Computed values

r2SCAN meta-GGA gives Rh5Sc4Y (space group No. 123) a shear modulus of 53.9 GPa, a Young's modulus of 144 GPa, a Poisson ratio of 0.33, a density of 7.56 g/cm³, a hydrostatic bulk modulus of 143 GPa and a universal anisotropy index of 0.06.

r2SCAN meta-GGA predicts that As5La3Ti (space group No. 193) has a shear modulus of 40.8 GPa, a Young's modulus of 103 GPa, a Poisson ratio of 0.27, a density of 6.62 g/cm³, a hydrostatic bulk modulus of 73.3 GPa and a universal anisotropy index of 0.05.

r²SCAN+rVV10 predicts that graphite (C) (space group No. 194) has a shear modulus of 121 GPa, a Young's modulus of 291 GPa, a Poisson ratio of 0.21, a density of 2.29 g/cm³, a hydrostatic bulk modulus of 38.5 GPa and a universal anisotropy index of 119. Experiment gives it a shear modulus of 9.7 GPa (graphite, polycrystal, 298 K, isotropic graphite, extrapolated to zero porosity), a Young's modulus of 1000 GPa (graphite, single crystal, whisker, tensile modulus along whisker axis), a Poisson's ratio of 0.31 (graphite, polycrystal, 298 K, isotropic graphite, extrapolated to zero porosity), a density of 2.26 g/cm³ (hexagonal, 293 K) and a bulk modulus of 33.8 GPa (graphite, high-pressure compression).

r2SCAN meta-GGA predicts that V3Sb4 (space group C2/m) has a shear modulus of 54.7 GPa, a Young's modulus of 133 GPa, a Poisson ratio of 0.22, a density of 7.13 g/cm³, a hydrostatic bulk modulus of 77.9 GPa and a universal anisotropy index of 0.48.

r²SCAN+rVV10 gives Al2As4Ba2Sr (space group No. 12) a shear modulus of 25.9 GPa, a Young's modulus of 64.7 GPa, a Poisson ratio of 0.25, a density of 4.73 g/cm³, a hydrostatic bulk modulus of 42.6 GPa and a universal anisotropy index of 0.49.

r2SCAN meta-GGA gives Ga3IrSr4 (space group No. 25) a shear modulus of 20.6 GPa, a Young's modulus of 52.1 GPa, a Poisson ratio of 0.26, a density of 5.26 g/cm³, a hydrostatic bulk modulus of 36.3 GPa and a universal anisotropy index of 0.60.

r²SCAN+U gives BaCrO3 (space group C2221) a shear modulus of 79.7 GPa, a Young's modulus of 200 GPa, a Poisson ratio of 0.25, a density of 6.18 g/cm³, a hydrostatic bulk modulus of 134 GPa and a universal anisotropy index of 0.21.

r2SCAN meta-GGA gives In5Ni2Zr4 (space group No. 10) a shear modulus of 56.7 GPa, a Young's modulus of 143 GPa, a Poisson ratio of 0.26, a density of 7.85 g/cm³, a hydrostatic bulk modulus of 101 GPa and a universal anisotropy index of 0.38.

r2SCAN meta-GGA gives AgPd2Ti (space group No. 123) a shear modulus of 40.0 GPa, a Young's modulus of 111 GPa, a Poisson ratio of 0.38, a density of 9.75 g/cm³, a hydrostatic bulk modulus of 158 GPa and a universal anisotropy index of 6.3.

r2SCAN meta-GGA predicts that B2GeMo5 (space group No. 140) has a shear modulus of 135 GPa, a Young's modulus of 347 GPa, a Poisson ratio of 0.29, a density of 9.27 g/cm³, a hydrostatic bulk modulus of 271 GPa and a universal anisotropy index of 0.27.

r2SCAN meta-GGA predicts that GaNi2Y2 (space group No. 15) has a shear modulus of 36.3 GPa, a Young's modulus of 96.8 GPa, a Poisson ratio of 0.33, a density of 6.60 g/cm³, a hydrostatic bulk modulus of 96.4 GPa and a universal anisotropy index of 0.21.

r2SCAN meta-GGA gives Au2La3Si4Zn2 (space group No. 71) a shear modulus of 54.9 GPa, a Young's modulus of 138 GPa, a Poisson ratio of 0.26, a density of 7.53 g/cm³, a hydrostatic bulk modulus of 93.5 GPa and a universal anisotropy index of 0.14.

r2SCAN meta-GGA gives CoSi3V12 (space group No. 47) a shear modulus of 107 GPa, a Young's modulus of 274 GPa, a Poisson ratio of 0.28, a density of 6.20 g/cm³, a hydrostatic bulk modulus of 212 GPa and a universal anisotropy index of 0.07.

r²SCAN+rVV10 predicts that Ba4Te3S (space group P2/c) has a shear modulus of 20.1 GPa, a Young's modulus of 50.6 GPa, a Poisson ratio of 0.26, a density of 4.95 g/cm³, a hydrostatic bulk modulus of 35.0 GPa and a universal anisotropy index of 1.4.

r²SCAN+rVV10 predicts that ordered Ba0.5Ca0.5As (space group No. 189) has a shear modulus of 22.5 GPa, a Young's modulus of 57.7 GPa, a Poisson ratio of 0.28, a density of 4.38 g/cm³, a hydrostatic bulk modulus of 43.9 GPa and a universal anisotropy index of 0.04.

r2SCAN meta-GGA predicts that Cu3Mn (space group No. 194) has a shear modulus of 49.9 GPa, a Young's modulus of 134 GPa, a Poisson ratio of 0.34, a density of 8.26 g/cm³, a hydrostatic bulk modulus of 136 GPa and a universal anisotropy index of 0.43.

r2SCAN meta-GGA gives Cr2MgPd8 (space group No. 12) a shear modulus of 60.7 GPa, a Young's modulus of 161 GPa, a Poisson ratio of 0.33, a density of 9.93 g/cm³, a hydrostatic bulk modulus of 155 GPa and a universal anisotropy index of 0.91.

r2SCAN meta-GGA predicts that Al3Ti2Zr (space group No. 65) has a shear modulus of 73.1 GPa, a Young's modulus of 180 GPa, a Poisson ratio of 0.23, a density of 4.30 g/cm³, a hydrostatic bulk modulus of 112 GPa and a universal anisotropy index of 0.70.

r2SCAN meta-GGA gives La2Ni7 (space group R-3m) a shear modulus of 47.5 GPa, a Young's modulus of 127 GPa, a Poisson ratio of 0.34, a density of 8.66 g/cm³, a hydrostatic bulk modulus of 131 GPa and a universal anisotropy index of 0.21. As measured, La2Ni7 (Ce2Ni7 type, P63/mmc) has a density of 8.345 g/cm³ (single crystal, 293 K, X-ray density, single-crystal X-ray diffraction).

r2SCAN meta-GGA gives Ni3Pt2Ta2 (space group No. 12) a shear modulus of 88.1 GPa, a Young's modulus of 237 GPa, a Poisson ratio of 0.35, a density of 15.9 g/cm³, a hydrostatic bulk modulus of 254 GPa and a universal anisotropy index of 1.5.

r²SCAN+rVV10 predicts that Ba3BiP (space group No. 62) has a shear modulus of 12.3 GPa, a Young's modulus of 32.2 GPa, a Poisson ratio of 0.31, a density of 5.01 g/cm³, a hydrostatic bulk modulus of 28.3 GPa and a universal anisotropy index of 0.44.

r²SCAN+U+rVV10 gives rhombohedral CrI3 a shear modulus of 11.2 GPa, a Young's modulus of 27.6 GPa, a Poisson ratio of 0.24, a density of 5.23 g/cm³, a hydrostatic bulk modulus of 16.1 GPa and a universal anisotropy index of 1.8. When CrI3 (P3112) is measured, the density is 5.36 g/cm³ (X-ray).

r2SCAN meta-GGA predicts that BaAg2VSeS3 (space group P1) has a shear modulus of 15.2 GPa, a Young's modulus of 40.0 GPa, a Poisson ratio of 0.32, a density of 4.93 g/cm³, a hydrostatic bulk modulus of 35.6 GPa and a universal anisotropy index of 0.47.

r²SCAN+rVV10 gives As3Mg2PSn2 (space group No. 5) a shear modulus of 25.6 GPa, a Young's modulus of 66.9 GPa, a Poisson ratio of 0.31, a density of 4.21 g/cm³, a hydrostatic bulk modulus of 57.2 GPa and a universal anisotropy index of 0.80.